First-principles data

Crystal; Symmetry; System; measured; Method; Result
CaTiAsBr; Pmm2; -; -; DFT-PBE; "density of states within about 0.2 eV of the Fermi level 0.776 states/eV per atom; mean Fermi velocity 2.653 10⁵ m/s; spin polarisation near the Fermi level 73.00 %; largest spin moment on one atom 1.445 μB"
Sr2TiNbO6; P4/mmm; -; -; optB88-vdW; density of states within about 0.2 eV of the Fermi level 0.221 states/eV per atom
Pt2Al3; P-3m1; at 5 GPa; -; WC; density of states within about 0.2 eV of the Fermi level 0.171 states/eV per atom
Na; Im-3m; -; plasma energy 5.7 eV (by fitting optical data); AM05; "density of states within about 0.2 eV of the Fermi level 0.463 states/eV per atom; mean Fermi velocity 10.55 10⁵ m/s; Drude plasma energy (mean over directions) 6.018 eV; resistivity times mean free path, ρλ (mean over directions) 14.01 10⁻¹⁶ Ω m²"